cubic AlAs: theory against experiment

Highest zone-center phonon (calculated without LO-TO splitting). Calculations give 348 cm⁻¹ with PET-OMat, harmonic, on a structure that the potential relaxed and DFT didn't, 347.2 cm⁻¹ with PET-OMat-S (machine-learned potential), 351 cm⁻¹ with AM05, 329 cm⁻¹ with vdW-DF2, 353.4 cm⁻¹ with PBEsol, 349.5 cm⁻¹ with PET-OMAD-S (machine-learned potential), 341 cm⁻¹ with revPBE, 361 cm⁻¹ with HSE06, 346 cm⁻¹ with PBE, 357.7 cm⁻¹ with r2SCAN, 359.9 cm⁻¹ with LDA, 362 cm⁻¹ with PBE0, 354 cm⁻¹ with r²SCAN-L and 352.9 cm⁻¹ with PBE+D3. Measurements give 363 cm⁻¹ (zinc blende, Raman).

Direct gap. Calculations give 1.88 eV with PBEsol, 3.36 eV with GW (G0W0 from HSE06), 2.72 eV with GW (G0W0 from PBE), 3.54 eV with PBE0, 3.32 eV with evGW0@r²SCAN, 1.82 eV with vdW-DF3-opt1, 2.88 eV with mBJ, 1.93 eV with LDA, 2.63 eV with r2SCAN, 2.00 eV with RPBE+D3, 2.54 eV with HSE06+SOC, 2.90 eV with GW (G0W0 from PBEsol), 1.77 eV with PBE and 2.87 eV with HSE06. In the lab it is 3.03 eV (smallest direct gap, zincblende, 300 K, excitonic gap, photoluminescence), 2.9 eV (smallest direct gap, zinc blende, photoresponse of surface barrier contact), 3.14 eV (smallest direct gap, zincblende, 300 K, transmission) and 3.13 eV (smallest direct gap).

Bulk modulus. Calculations give 66.7 GPa with PET-OMat-S (machine-learned potential), 66.4 GPa with BEEF-vdW, 76 GPa with r2SCAN, 73.06 GPa with PET-OMat-S+D3(BJ) (machine-learned potential), 76.1 GPa with revPBE+D3, 71.1 GPa with revTPSS, 75.3 GPa with OFR2, 72.27 GPa with PBEsol, 85.62 GPa with MACE-MPA-0 (machine-learned potential), 68.96 GPa with SevenNet-0 (machine-learned potential), 67.33 GPa with PBE, 75.6 GPa with HSE06, 75.35 GPa with LDA and 69.2 GPa with rev-vdW-DF2. Measurements give 77 GPa (zincblende).